Task: estimate the PET-OMAD-S (machine-learned potential) result for NaAsSTe (Pmm2).
Answer: volume per atom 23.5 Å^3/atom

Task: estimate the PET-MAD-S 1.6 (machine-learned potential) result for CuInSn2P4 (I-4).
Answer: volume per atom 23.4 Å^3/atom

Task: estimate the SevenNet-0 (machine-learned potential) result for In2PAs (P3m1).
Answer: volume per atom 27.8 Å^3/atom

Q: What does WC give for AgSiF6 (P-1)?
A: The volume per atom is 11.7 Å^3/atom.

Task: estimate the MACE-MPA-0 (machine-learned potential) result for rock-salt InN (Fm-3m).
Answer: volume per atom 12.9 Å^3/atom
Measurements on InN (P63mc) find a volume of 15.39 Å³/atom (diffraction).

Q: What does PBEsol give for AlSb (F-43m) (+0.5% uniaxial strain along [111])?
A: The volume per atom is 29.4 Å^3/atom.
When unstrained AlSb (F-43m) is measured, the volume is 28.86 Å³/atom (diffraction).

Q: What does SevenNet-0 (machine-learned potential) give for TiSnO4 (titanium tin oxide) (C2)?
A: The volume per atom is 24.2 Å^3/atom.

Task: estimate the PBE result for intermetallic YNiAl (P-62m).
Answer: volume per atom 18.3 Å^3/atom

Q: What does LDA give for WMoSiN (Pmm2)?
A: The volume per atom is 12.5 Å^3/atom.

Q: What does PBE give for Zn5Se2Te3 (C2/m)?
A: The volume per atom is 22.3 Å^3/atom.

Q: What does LDA give for CsRbAg2F6 (cesium rubidium silver fluoride) (P4/mmm) (ordering with P4/mmm symmetry, 67% of pairs unlike)?
A: The volume per atom is 15.6 Å^3/atom.

Q: What does PBE give for Fe3Ni3Cd2C2 (iron nickel cadmium carbide) (P4mm)?
A: The volume per atom is 11.7 Å^3/atom.